Computed values

At the PBEsol level, K<sub>2</sub>Cu<sub>2</sub>SeTe (P4mm) (remark: without LO-TO splitting) shows a maximum zone-center phonon frequency (no LO-TO splitting) of 163 cm⁻¹.

According to PBEsol, BiVO<sub>4</sub> (bismuth orthovanadate) (P4/nbm) (+2% biaxial strain parallel to (001), zero out-of-plane strain) has a strain energy per atom of 8.065 meV/atom and an average in-plane normal stress (+ tensile, − compressive) of 4.974 GPa.

According to r2SCAN, ordered InP<sub>0.5</sub>Sb<sub>0.5</sub> (R3m) (using the In<sub>2</sub>PAs cell parameters) has a Fermi-level density of states of 0.007 states/eV per atom.

According to r2SCAN, CuAlO<sub>2</sub> (copper(I) aluminate) (R-3m) (using the CuRhO<sub>2</sub> cell parameters) has a calculated energy band gap of 1.9 eV.

According to PBEsol, cubic Ag2O (Pn-3m) (+1.6% biaxial strain in the (001) plane) has a strain energy per atom of 0.104 meV/atom and an average in-plane normal stress (+ tensile, − compressive) of 0.087 GPa.

At the PBEsol level, MnCoGe (P63/mmc) (+1% biaxial strain in the (0001) plane) shows a unit-cell edge length a of 4.063 Å, a c-axis length of 4.998 Å, a theoretical density of 8.668 g/cc, an average nearest-neighbor distance of 2.397 Å, a shortest Co–neighbor distance in the first coordination shell of 2.346 Å and a longest Co–neighbour distance in the first coordination sphere of 2.658 Å. Measurements on MnCoGe (hexagonal Ni2In-type, P63/mmc) find a = 4.087, c = 5.316 Å (X-ray diffraction).

According to r2SCAN, Ti<sub>3</sub>VO<sub>8</sub> (P-4m2) has a magnetic moment of 0.1 μB/atom.

At the PBE level, PdPtGeSi (Pm) (-3.6% [001] uniaxial strain) shows a volume per atom of 16 Å^3/atom.

At the PET-OMat-S (machine-learned potential) level, Pd<sub>7</sub>Se<sub>2</sub> (P2<sub>1</sub>/c) (-2.4% isotropic strain within the (010) plane) shows a volume per atom of 16 Å^3/atom. Experimentally, unstrained Pd7Se2 (P21/c) has a volume of 15.46 Å³/atom (diffraction).

At the r2SCAN level, pyrochlore yttrium digermanate shows a unit-cell edge length a of 9.925 Å, a theoretical density of 5.911 g/cc, an average nearest-neighbor distance of 1.977 Å, a shortest Ge–neighbor distance in the first coordination shell of 1.912 Å and a longest Ge–neighbour distance in the first coordination sphere of 1.912 Å.

At the PBEsol level, HfAu2 (I4/mmm) shows a volume per atom of 18 Å^3/atom.

According to vdW-DF-cx, ScGe<sub>2</sub>SbTe<sub>5</sub> (P3m1) (remark: doubtful: it includes the strain energy of another functional's geometry) has a formation energy of -0.4 eV atom⁻¹.

According to PBE, TaCoCu (Cmcm) (strained +3% in shear between [001] and [010]) has a magnetic moment of 0.2 μB/atom.

According to PBE+D3(BJ), PrBiTe<sub>2</sub>Cl<sub>2</sub> (P4mm) (-0.5% [110] uniaxial strain) has a maximum atom-resolved spin moment of 1.938 μB.

According to WC, Y<sub>2</sub>Sc<sub>3</sub>AlN<sub>6</sub> (Cm) (remark: doubtful: the gap is so narrow that the bands may be inverted) has a directional harmonic mean hole mass ⟨1/m<sub>h</sub>*⟩⁻¹ of 0.481 m₀.

According to PET-MAD-S 1.6 (machine-learned potential), LaGaAl<sub>2</sub>Sb<sub>4</sub> (Cm) has a formation energy of -0.4 eV atom⁻¹.

According to SevenNet-0 (machine-learned potential), Ba3Zr2TiO9 (P4/mmm) has a volume per atom of 15 Å^3/atom.

According to LDA, ordered Sn<sub>0.5</sub>Ge<sub>0.5</sub>Se (R-3m) (+2.4% isotropic strain within the (0001) plane) has a volume per atom of 24 Å^3/atom.

At the HSE03 level, HgBe2SeTe2 (I-4m2) shows a calculated lowest direct bandgap of 1.229 eV.

According to r2SCAN, marcasite-type ruthenium diphosphide (Pnnm) (+3% [100] uniaxial strain) has a volume per atom of 15 Å^3/atom. In experiments on unstrained RuP2 (Pnnm), the volume is 14.42 Å³/atom (diffraction).

According to PBE, HfZr2O6 (I4/mmm) (at 6 GPa) has a volume strain ε<sub>V</sub> of -2.348 %.

At the MACE-MPA-0 (machine-learned potential) level, PdCo<sub>5</sub>Al<sub>6</sub> (C2/m) shows a formation energy of -0.6 eV atom⁻¹.

At the PBE level, ordered NaBr<sub>0.75</sub>Cl<sub>0.25</sub> (Pm-3m) shows a formation energy of -1.7 eV atom⁻¹.

At the PBE level, Si<sub>3</sub>Ge<sub>2</sub>Sn (P3m1) (-0.5% [0001] uniaxial strain) shows a unit-cell edge length a of 4.067 Å, a c-axis length of 9.974 Å, a theoretical density of 4.047 g/cc, an average nearest-neighbor distance of 2.451 Å, a shortest Ge–neighbor distance in the first coordination shell of 2.405 Å and a longest Ge–neighbour distance in the first coordination sphere of 2.572 Å.